First-principles data

According to hybrid DFT (HSE06), orthorhombic MgB$_2$C$_2$ [Pnnm, No. 58] (15 GPa) has a computed E$_g$ (direct) of 2.602 eV.

At the LDA (VWN) level, NiAs-type magnesium telluride [P6$_3$/mmc, No. 194] ((0001) biaxial strain, ε = +0.5%) shows a computed E$_g$ (direct) of 1.601 eV. In experiments on unstrained MgTe (F-43m), the band gap is 3.67 eV (2 K).

According to DFT (r2SCAN), tetragonal AgCuSc$_2$Se$_4$ [I$\bar{4}$2m, No. 121] (uniaxial strain ∥ [001]: +1.5%, transverse dimensions constant) has a computed E$_g$ (direct) of 1.536 eV.

According to r2SCAN+D3(BJ)-ATM, trigonal Cs$_3$NaMoWO$_8$ [P3m1, No. 156] ((0001) biaxial strain, ε = -0.5%) has a computed E$_g$ (direct) of 5.118 eV.